Within HSE06@PBE, the HgZnS₂(11-20) surface (R3m, rhombohedral) (5.9 Å slab) is found to have an ionization potential of 6.55 eV.

A 2D slab of Sn₂SSe (Pmc2₁, orthorhombic) (layer count 1) was studied in DFT-LDA, where its ionization potential equals 4.65 eV.

An As_S center in Hf₂SSe₃ (P-3m1, trigonal) (on 1 of 6 sublattice sites) was studied in DFT-LDA (remark: doubtful: it includes the strain energy of another functional's geometry), where its substitution energy equals 2.51 eV.

Within DFT-LDA, a Ge_Ga center (site 1 of 4) in GaAlP₂ (P1, triclinic) (on 1 of 8 sublattice sites) is found to have a lattice constant a of 3.868 Å, a lattice constant b of 8.509 Å, a lattice constant c of 10.13 Å, a mean distance from the doped site to its 4 nearest neighbours of 2.364 Å and a change in volume per atom of 0.061 %.

Within DFT (PBEsol), a Sn_Mo center (site 1 of 2) in MoN (P6₃/mmc, hexagonal) (on 1 of 16 sublattice sites) is found to have a substitution energy of 4.29 eV.

A sheet of InGaSeS was studied in HSE06 hybrid DFT (remark: doubtful), where its ionization potential equals 6.78 eV.

Within BLYP, Ag₈OF₃ (P-3m1, trigonal) is found to have a formation energy of -0.72 eV/atom.

The (11-20) surface of MoP (P-6m2) (8.1 Å film) was studied in DFT (PBE), where its surface energy equals 2.40 J/m2.

Hf₂ZrSe₆ (P-31m, trigonal) was studied in HSE06@PBE, where its calculated band gap equals 0.95 eV.

An In_Si center in ScVSi₂S₂ (P4mm, tetragonal) (on 1 of 8 sublattice sites) was studied in r2SCAN meta-GGA, where its density of states within about 0.4 eV of the Fermi level equals 0.315 states/eV per atom, its spin polarisation near the Fermi level equals 25.52 % and its largest spin moment on one atom equals 1.638 μB.

Within DFT (PBEsol), a Sb_Si center (site 1 of 2) in MoSi₂C₃ (P3m1, trigonal) (doped with 12.5% antimony) is found to have a density of states within about 0.4 eV of the Fermi level of 0.382 states/eV per atom.

A C_N center (site 2 of 4) in Ge₃Si₃N₈ (C2, monoclinic) (on 1 of 16 sublattice sites) was studied in PBE0@PBE, where its calculated gap between filled and empty levels equals 2.950 eV, its net spin moment of the cell equals 1 μB and its largest spin moment on one atom equals 0.225 μB.

Cd₂MgZnSn₄O₁₂ (R3, rhombohedral) was studied in MACE-MPA-0 (machine-learned potential), where its formation energy equals -1.77 eV/atom.

Within HSE06@PBE, the InP(110) surface (16.6 Å slab) is found to have an electron affinity of 3.88 eV. Measurements on it find an electron affinity of 4.38 eV (single crystal, (110) face, photoelectric threshold minus gap).

Within DFT (PBE), a N_O center (next to 1 Al) in AlYO₃ (P3m1, trigonal) (doped with 4.76% nitrogen) is found to have a lattice constant a of 3.330 Å, a lattice constant c of 6.642 Å, a mean distance from the doped site to its nearest neighbour of 1.840 Å and a change in volume per atom of 0.593 %.

Within PBE+D4, a Cl_O center (4-fold site) in La₂O₃ (C2/m, monoclinic) (1-in-24 doping, with -2.4% equibiaxial strain parallel to (10-10)) is found to have a calculated widest gap near the Fermi level of 3.502 eV and a calculated gap between filled and empty levels of 0.000 eV. Experiment gives undoped La2O3 (hexagonal, P-3m1) a band gap of 5.8 eV.

The (010) surface of LiSrSb (Pnma) (4.7 Å film) was studied in DFT-LDA, where its surface energy equals 0.75 J/m2.

cubic Na3SbSe4 (I-43m) was studied in r2SCAN+D4 (remark: doubtful: it includes the strain energy of another functional's geometry), where its formation energy equals -0.87 eV/atom.

Within MACE-MPA-0+D3(BJ) (machine-learned potential), tetragonal AgInS₂ is found to have a volume of 24.4 Å³/atom. Experimentally, it has a volume of 24.16 Å³/atom (diffraction).

Within DFT (PBE), the NiFe(100) surface (C2/m, monoclinic) (12.3 Å slab) is found to have a mean distance to the nearest neighbour of 2.458 Å, a distance between the film's outermost nuclei of 10.22 Å and a shortest distance between two atoms of 2.445 Å.

the Hf₂Cd(001) surface (I4/mmm, tetragonal) (20.6 Å slab) was studied in DFT-LDA, where its work function equals 4.40 eV.

Within r2SCAN+D3(BJ), a neutral Mg vacancy (site 2 of 2) in CaMg3H8 (Immm) (24-atom cell, from the pure elements) (remark: doubtful: it includes the strain energy of another functional's geometry) is found to have a formation energy of 3.48 eV.

A neutral V_P center in Al₂NP (P3m1, trigonal) (supercell of 36 atoms) was studied in PBE+D4, where its net spin moment of the cell equals 0.926 μB and its largest spin moment on one atom equals 0.542 μB.

A P_C center (site 3 of 10) in TiSiC₂ (Cm, monoclinic) (on 1 of 20 sublattice sites) was studied in r2SCAN meta-GGA, where its lattice constant a equals 26.88 Å, its lattice constant b equals 3.211 Å, its lattice constant c equals 5.590 Å, its mean distance from the doped site to its 4 nearest neighbours equals 2.257 Å and its change in volume per atom equals 2.765 %.